Calculated properties

crystal  symmetry  functional  result  measured
rock-salt SrTe  -  HSE06  computed minimum vertical gap between the valence and conduction bands 3.26 eV; computed E_gap with SO coupling 2.14 eV  smallest direct gap = 3.6 eV (optical spectroscopy)
hexagonal YInO3  P63cm, No. 185  HSE06  computed minimum vertical gap between the valence and conduction bands 3.90 eV  -
RaCd2P2  P-3m1, No. 164  HSE06  computed minimum vertical gap between the valence and conduction bands 1.24 eV; computed E_gap with SO coupling 1.20 eV  -
K2NaAs  P63/mmc, No. 194  HSE06  computed minimum vertical gap between the valence and conduction bands 0.75 eV  -
pyrochlore Lu2V2O7  -  HSE06  computed minimum vertical gap between the valence and conduction bands 2.41 eV; crystallographic density Dx 7.74 g/cc; signed distance to the hull of all other phases (positive above) 41 meV atom⁻¹  -
Sr2Cu2O5  Pna21, No. 33  r2SCAN+U+rVV10  computed minimum vertical gap between the valence and conduction bands 1.48 eV  -
orthorhombic CaMoO3  -  r2SCAN+U+rVV10  computed minimum vertical gap between the valence and conduction bands 1.28 eV  -
ZnInAsSe  R3m, No. 160  HSE06  computed minimum vertical gap between the valence and conduction bands 1.03 eV; computed E_gap with SO coupling 0.89 eV  -
GaNb3O9  C2/c, No. 15  HSE06  computed minimum vertical gap between the valence and conduction bands 5.06 eV; computed E_gap with SO coupling 4.92 eV  -
perovskite LuCrO3  -  HSE06  computed minimum vertical gap between the valence and conduction bands 4.53 eV; computed E_gap with SO coupling 4.44 eV; crystallographic density Dx 8.60 g/cc; signed distance to the hull of all other phases (positive above) -27 meV atom⁻¹  -
K4CdP2  R-3m, No. 166  HSE06  computed minimum vertical gap between the valence and conduction bands 1.56 eV; computed E_gap with SO coupling 1.47 eV  -
wurtzite GaAs  P63mc  HSE06  computed minimum vertical gap between the valence and conduction bands 1.35 eV  GaAs (zincblende, F-43m): band gap = 1.42 eV (300 K, spectroscopic ellipsometry)
murdochite-type Mg6MnO8  -  HSE06  computed minimum vertical gap between the valence and conduction bands 4.78 eV; crystallographic density Dx 3.74 g/cc; signed distance to the hull of all other phases (positive above) -13 meV atom⁻¹  -
CaGeO3 wollastonite  -  HSE06  computed minimum vertical gap between the valence and conduction bands 5.56 eV; crystallographic density Dx 3.66 g/cc; signed distance to the hull of all other phases (positive above) -14 meV atom⁻¹  density = 3.75 g/cm³ (wollastonite type)
SrIn2P2  P63/mmc, No. 194  HSE06  computed minimum vertical gap between the valence and conduction bands 1.02 eV; computed E_gap with SO coupling 1.02 eV  -
CuCrS2  R3m, No. 160  PBE0  computed minimum vertical gap between the valence and conduction bands 3.01 eV; crystallographic density Dx 4.52 g/cc; signed distance to the hull of all other phases (positive above) -39 meV atom⁻¹  CuCrS2 (R3m): smallest direct gap = 1.21 eV (nanostructure, UV-vis-NIR absorption)